DFT results

DFT-PBEsol gives Al2CS [R3m] ((0001) biaxial strain, ε∥ = -3.6%, ε⊥ = 0) a CBM effective mass of 0.30 m0.

r2SCAN+rVV10 predicts that ordered Mg0.75Zn0.25O [R-3m] has an elastic constant C33 of 361.5 GPa and an elastic constant C44 of 97.70 GPa.

DFT (LDA) gives an ultrathin sheet of ordered GaTe0.5Se0.5 (remark: doubtful) an electron affinity χ of 4.23 eV.

DFT-PBE gives Cd2SnGeO6 [R3] a calculated energy band gap of 1.50 eV.

DFT-PBEsol gives zinc-blende ZnS [F-43m] ((111) biaxial strain, ε = +1%) a cell volume per atom of 19.5 Å³ per atom. Experiment gives unstrained ZnS (F-43m) a volume of 20.51 Å³/atom (diffraction).

HSE06@PBE gives Cd6S3Se2Te [Cm] (-0.5% strain applied along the [100] axis) a calculated minimum direct energy gap of 1.237 eV.

DFT-PBE gives rock-salt InAs a density of states within about 0.2 eV of the Fermi energy of 0.606 states/eV per atom, a mean carrier speed at the Fermi energy of 8.012 10⁵ m/s, a VRH shear modulus G of 25.20 GPa, a Young's modulus (Voigt–Reuss–Hill average) of 66.56 GPa, an elastic constant C11 of 128.6 GPa and an elastic constant C12 of 28.46 GPa. When InAs (F-43m) is measured, the shear modulus is 28 GPa and the Young's modulus is 74 GPa.

MACE-MPA-0 (machine-learned potential) predicts that CeMo2CSi2 [P4/mmm] ((110) biaxial strain, ε = +1.5%) has a strain energy per atom of 6.468 meV per atom and a ⟨σ∥⟩ (tension positive) of 4.217 GPa.

DFT-r2SCAN gives SrPbZr2O6 [Pmm2] a formation energy from the elements of -3.13 eV/atom.

PBE+D3 gives AgSb3 [Pm-3m] a cell volume per atom of 25.4 Å³ per atom.

optB88-vdW gives HgZnSe2 [P3m1] (+2.4% uniaxial strain along [1-100]) a strain energy per atom of 1.873 meV per atom and a uniaxial stress (+ tensile, − compressive) of 1.002 GPa.

DFT-PBEsol gives PtSi [P4/nmm] a theoretical density of 12.93 g/cc, a mean nearest-neighbour distance of 2.423 angstrom, a unit-cell edge length a of 3.403 angstrom, a c-axis lattice parameter of 4.947 angstrom and an average Pt-site bond length (10 nearest neighbors) of 2.695 angstrom. In the lab, PtSi (MnP type, Pnma) shows a density of 12.4 g/cm³.

PET-OMAD-S (machine-learned potential) predicts that InCuSc2O4 [P-6m2] has a cell volume per atom of 13.4 Å³ per atom.

GFN1-xTB (tight binding) predicts that ordered Sn0.5Ge0.25Si0.25 [Pmm2] (-0.75% strain applied along the [100] axis) has a cell volume per atom of 27.6 Å³ per atom.

DFT-r2SCAN predicts that HfSnTe2Se2 [C2] (-0.75% strain applied along the [100] axis) has a CBM effective mass of 0.54 m0.

DFT-PBE predicts that YAg2P2 [I4/mmm] has a formation energy from the elements of -0.45 eV/atom.

DFT-PBEsol gives alpha-MoB a density of states within about 0.2 eV of the Fermi energy of 0.329 states/eV per atom.

DFT-PBEsol gives ordered In0.5Al1.5O3 [Cm] ((001) biaxial strain, ε∥ = +1.6%, ε⊥ = 0) (remark: doubtful) a harmonic average of the effective mass of holes over crystal directions of 1.643 m0.

vdW-DF-C09 predicts that InGaO3 [R3m] (on the lattice of InAlO3) (remark: doubtful) has a density of states within about 0.2 eV of the Fermi energy of 0.171 states/eV per atom.

DFT-r2SCAN gives tetragonal KNbO3 (-2.25% strain along [110], no Poisson relaxation) a low-frequency dielectric constant of 494.2. Measurements on unstrained KNbO3 (perovskite, Amm2) find a static permittivity of 700 (298 K).

HSE06@PBE predicts that Pb2HfZrO6 [P4mm] ((110) biaxial strain, ε = -1.6%) has a calculated minimum direct energy gap of 3.573 eV.

DFT-r2SCAN gives Mo5Ag2 [Fmmm] ((001) biaxial strain, ε = -1.5%) a largest Ag–ligand distance in the first coordination shell of 3.242 angstrom and a (001) out-of-plane strain of 1.283 %.

HSE06@PBE predicts that an ultrathin sheet of ZrSnN2Cl2 has a calculated energy band gap of 2.64 eV.

rev-vdW-DF2 gives ordered Si0.75Ge0.25O2 [R-3] ((0001) biaxial strain, ε = +1.5%) a harmonic average of the effective mass of holes over crystal directions of 1.363 m0.

DFT-HSE06 predicts that Li2VSe2 [P-4m2] (+6.75% [001]/[100] shear strain) has a largest single-site spin moment (m_max) of 2.605 μ_B.

BLYP predicts that Hf2AlTiC4 [Pmmm] has a density of states within about 0.2 eV of the Fermi energy of 0.328 states/eV per atom.

r2SCAN+D3(BJ) predicts that ordered HgCl0.5I0.5 [I4mm] (+1% strain applied along the [110] axis) has a cell volume per atom of 32.3 Å³ per atom.

DFT-PBEsol predicts that ordered Ta1.5Nb0.5O5 [Amm2] (at a pressure of 4.5 GPa) has a lowest Γ-point phonon frequency excluding acoustic modes (imaginary reported as negative) of 17.35 cm⁻¹.

DFT-PBE predicts that rock-salt LaTe [Fm-3m] has a cell volume per atom of 34.0 Å³ per atom. As measured, it has a volume of 33.22 Å³/atom (diffraction).

DFT (LDA) gives ordered Ge1.5Si1.5P4 [Pm] a cell volume per atom of 20.7 Å³ per atom.

DFT (LDA) predicts that NaNbO3 [R3m] has a calculated energy band gap of 2.23 eV. In the lab, NaNbO3 (orthorhombic perovskite, Pbcm) shows a band gap of 3.45 eV.

DFT-PBE predicts that beta-Sn3N4 (remark: doubtful: it includes the strain energy of another functional's geometry) has a relative energy vs. the P31c polymorph of -0.08 meV per atom.